Calculated properties

* Ir2Au2Ga3Al3 intermetallic [#6], under uniaxial strain of -1.6% in the [001] direction: DFT (LDA) electronic density of states near the Fermi level (within about 0.2 eV) 0.211 states/eV per atom, E(ε) − E(0) 2.268 meV per atom, uniaxial normal stress (compression negative) -2.826 GPa
* Sn2GePb [#156]: WC electronic density of states near the Fermi level (within about 0.2 eV) 0.249 states/eV per atom, average Fermi velocity 4.102 10⁵ m/s
* face-centered cubic Ti: DFT (PBEsol) electronic density of states near the Fermi level (within about 0.2 eV) 1.647 states/eV per atom, average Fermi velocity 3.575 10⁵ m/s, polycrystalline shear modulus in the Voigt-Reuss-Hill approximation 37.25 GPa, polycrystalline Young's modulus (Hill) 100.8 GPa, energy relative to hcp 56.43 meV per atom, Voigt-Reuss-Hill Poisson ratio ν_VRH 0.353; vs expt.: Ti (P63/mmc): shear modulus 44 GPa; Ti (hcp, P63/mmc): Young's modulus 120 GPa; Ti (α (hcp), P63/mmc): Poisson's ratio 0.33 (293 K)
* RhAuPb4 intermetallic [#97], +2% biaxial strain parallel to (001): DFT (PBE) electronic density of states near the Fermi level (within about 0.2 eV) 0.580 states/eV per atom, E(ε) − E(0) 5.974 meV per atom, mean in-plane stress (negative in compression) 1.952 GPa
* alpha-SnO [P4/nmm], -1% biaxial strain in the (001) plane: r2SCAN+D3(BJ) electronic density of states near the Fermi level (within about 0.2 eV) 0.037 states/eV per atom, E(ε) − E(0) 2.372 meV per atom, mean in-plane stress (negative in compression) -1.951 GPa
* Fe2CuNi5 [Pmmm], +1% biaxial strain in the (001) plane, other dimensions held: RPBE electronic density of states near the Fermi level (within about 0.2 eV) 0.734 states/eV per atom, spin polarization ratio near the Fermi energy -51.85 %, largest single-site spin moment (m_max) 2.975 μ_B
* cobalt nickel boride (CoNi3B2) [#42], under uniaxial strain of -1% in the [001] direction: DFT (PBEsol) electronic density of states near the Fermi level (within about 0.2 eV) 0.710 states/eV per atom, spin polarization ratio near the Fermi energy -14.72 %, largest single-site spin moment (m_max) 0.553 μ_B, E(ε) − E(0) 0.968 meV per atom, uniaxial normal stress (compression negative) -3.915 GPa
* WNbS3Te [#156], +1.6% biaxial strain parallel to (0001): PBE+D3(BJ) electronic density of states near the Fermi level (within about 0.2 eV) 0.866 states/eV per atom, E(ε) − E(0) 2.556 meV per atom, mean in-plane stress (negative in compression) 0.434 GPa
* lanthanum iron tin sulfide (La2FeSnS6) [#225]: LAK electronic density of states near the Fermi level (within about 0.2 eV) 0.368 states/eV per atom, spin polarization ratio near the Fermi energy -64.09 %, largest single-site spin moment (m_max) 3.326 μ_B
* RuRh4Al5 intermetallic [#83]: PW91 electronic density of states near the Fermi level (within about 0.2 eV) 0.158 states/eV per atom
* WC-type NbN: rSCAN electronic density of states near the Fermi level (within about 0.2 eV) 0.088 states/eV per atom
* iridium palladium nickel silicide (IrPdNi2Si4) [#6], -1% biaxial strain parallel to (010): DFT (PBE) electronic density of states near the Fermi level (within about 0.2 eV) 0.286 states/eV per atom